formula  space group  system  expt.  theory  remark  result
intermetallic TbMgGa3  No. 119  -  -  DFT-r2SCAN  -  ΔH_f -0.48 eV atom⁻¹
rock-salt PbSe  -  Fe interstitial  -  r2SCAN+rVV10, against HSE06's band edges  -  distance of the deepest charge transition level from the closer band edge 0.04 eV
Sr2MgTeO6  C2/m  (110) surface  -  band alignment in G0W0 (on r2SCAN's bands)  about 2.3 eV more on a face of like energy  quasiparticle ionisation energy (IE) from G_0W_0 6.16 eV; EA (G0W0, most stable surface) 0.42 eV
CaGe4O9  No. 5  -  -  DFT-HSE06  -  computed VBM–CBM gap 5.17 eV
Zr7MoP16O56  No. 2  -  -  PBE0  -  V/N 14.9 A^3/atom
Y3CoO6  Cmc21  -  -  DFT-HSE06  -  computed direct band gap 3.35 eV; theoretical density 5.30 g/cm3; decomposition energy ΔE_d (compound minus competing phases) 24 meV atom⁻¹
ZnNdAsO  No. 129  -  optical gap = 1.9 eV (roughly, at an unstated temperature, by optical measurement)  DFT-HSE06  4f levels left out  computed direct band gap 1.60 eV
paralstonite Ba0.5Ca0.5CO3  -  -  -  an estimate of Ce³⁺'s light (r2SCAN+U ΔSCF and a learned potential's force constants, scaled to measurement)  -  estimated photon energy of 5d → 4f emission from trivalent cerium 3.25 eV
Co4Pt5  I4/mmm  (211) surface  -  DFT-r2SCAN  -  vacuum work function 4.87 eV
orthorhombic ZnSnN2  Pna21  elements: metals  -  DFT-r2SCAN  -  lowest energy change on exchanging the positions of two dissimilar atoms 1.14 eV
Pb3CrO6  Cmc21  -  -  DFT-r2SCAN  -  shear modulus 9 GPa; E-modulus 26 GPa
BaAu2In2  Pnma  (302) surface  -  DFT-r2SCAN  -  vacuum work function 3.47 eV
titanium platinum carbide (Ti3PtC)  No. 167  (11-20) surface  -  DFT-r2SCAN  -  vacuum work function 2.79 eV
LaSr2SbO6(010) slab  No. 14  -  -  DFT-r2SCAN  -  surface energy 1.09 J/m²
In3PS3  No. 31  -  In3PS3 (cubic): density = 4.99 g/cm³  r2SCAN+rVV10  -  theoretical density 4.27 g/cm3; decomposition energy ΔE_d (compound minus competing phases) 59 meV atom⁻¹; cohesive energy of the solid 3.55 eV atom⁻¹
AlAg2BO4  No. 82  -  -  DFT-HSE06  -  V/N 10.9 A^3/atom
Cd2SnSiP4  I-4  -  -  derived from a search for surface states (r2SCAN)  may differ on a face or cut of like energy  semilocal E_g(surface)/E_g(bulk) 69 %
Ni3Cu7  R-3m  -  -  r2SCAN+rVV10  the magnetic order is undecided  max. atomic moment 0.81 Bohr magnetons; saturation magnetisation μ_0M_s 0.00 T; absolute value of the spin polarization at E_F 0.00 %; energy of the lowest non-ferromagnetic order relative to the ferromagnetic state -3 meV per magnetic atom
ordered Mg0.4Cd0.2Zn0.4Se  No. 119  -  -  r2SCAN+rVV10  -  theoretical density 4.56 g/cm3; decomposition energy ΔE_d (compound minus competing phases) 21 meV atom⁻¹; cohesive energy of the solid 3.22 eV atom⁻¹
BaTi5O11  P21/c  -  density = 4.58 g/cm³ (monoclinic, calculated from crystal data)  DFT-r2SCAN  -  theoretical density 4.55 g/cm3; decomposition energy ΔE_d (compound minus competing phases) 1 meV atom⁻¹; cohesive energy of the solid 6.71 eV atom⁻¹
intermetallic Zn2InBi5  No. 8  -  -  DFT-r2SCAN  on (010)  zero-charge potential computed with the r²SCAN functional -0.51 V; double layer capacitance per unit area, C_dl, from r²SCAN 15.9 μF/cm²
NbSn2AsP6O24  No. 146  -  -  r2SCANh  -  computed direct band gap 4.54 eV; computed band gap with SOC 4.47 eV; theoretical density 3.67 g/cm3; decomposition energy ΔE_d (compound minus competing phases) 15 meV atom⁻¹
bismuth indium telluride (Bi2InTe4)  No. 166  -  -  r2SCAN+rVV10  -  elongation of the equilibrium crystal habit 1; equilibrium crystal shape (ECS) flatness 2.15; Wulff area fraction of the main facet family 45 %; Wulff-averaged surface energy 0.284 J/m²; formation energy of a 5 nm nanoparticle -0.197 eV atom⁻¹; ECS sphericity 0.83
AlCuTeS  No. 9  -  -  DFT-r2SCAN  -  V/N 22.4 A^3/atom